According to PBE, trigonal WSi3C4 [P3m1] has a C33 of 506.6 GPa, a C44 of 110.3 GPa, a Poisson's ratio νH in the Hill approximation of 0.227, a polycrystalline longitudinal sound velocity of 8.387 km/s, a S-wave velocity of the polycrystalline material of 4.983 km/s and a ΘD (elastic) of 735.8 K.
According to HSEsol, tetragonal ordered Sc0.5Al0.5N(110) surface [P4/mmm] (thickness t = 4.3 Å) has a calculated band gap of 2.1 eV.
According to PBE+D3(BJ), triclinic SbAs3P4 [P1] has a mean atomic volume of 20 Å3/atom.
According to PBE, fluorite CdF2(111) surface [Fm-3m] (thickness t = 19.0 Å) has a calculated Eg (direct) of 3.317 eV. Experimentally, bulk CdF2 (Fm-3m) has a smallest direct gap of 8.7 eV.
According to HSE06, wurtzite BP has a calculated band gap of 1.7 eV. Experimentally, BP (zincblende, F-43m) has a band gap of 2.1 eV (300 K).
At the r²SCAN level, tetragonal RuPd2NiGe2(001) surface [P-4m2] (thickness t = 13.0 Å) shows a work function φ of 4.7 eV.
According to PBE+D3(BJ), the (100) surface of Li2AgSb [Cmcm] (12.1 Å film) has a VBM depth below vacuum of 3.3 eV.
At the r²SCAN level, hexagonal La3ScGe3(11-20) surface [P-6m2] (thickness t = 7.0 Å) shows a work function φ of 3.5 eV.
At the PET-OMat-S+D3(BJ) (machine-learned potential) level, the (010) surface of Nb2AsP [Pc] (9.6 Å film) shows a specific surface energy of 2.5 J/m^2.
According to PET-OMat-S (machine-learned potential), a neutral Ti vacancy in Ti2Zr3Al [R32] (24-atom cell, from the pure elements) has a formation enthalpy of 1.7 eV.
According to PBE, Zn8Se2Te5S [Pm] has a hole eff. mass (directional harmonic avg.) of 0.193 m₀ and a mixing energy relative to Zn4SeTe3 and Zn4SeS3 in the R3m structure of 18.53 meV atom⁻¹.
According to PBE, hexagonal RbC8(10-10) surface [P6/mmm] (thickness t = 4.3 Å) has a calculated band gap of 0.0 eV. Measurements on bulk RbC8 (phase not stated) find a band gap of 0 eV (a metal, no gap).